Computed values

At the PBEsol level, a Ba2ZnSn(110) slab (space group No. 225) (5.8 Å slab) shows a surface energy σ of 0.49 J/m^2.
According to DD-RSH-CAM, a substitutional vanadium impurity at the niobium site in monoclinic GdNbO4 (sublattice concentration 1/4) has a computed max. energy gap near EF of 5.692 eV, a computed energy gap between occupied and unoccupied states of 5.692 eV, a net μ_spin per cell of 28 μB and a maximum spin magnetic moment on a single atom of 6.920 μB. Experimentally, undoped GdNbO4 (monoclinic fergusonite, C2/c) has a band gap of 4.93 eV (powder, UV-vis diffuse reflectance).